C5H6N4OS (C2/c): calculated and measured properties

Volume: lab: 10.54 Å³/atom (diffraction) | calculated: r²SCAN+rVV10 10.01 Å³/atom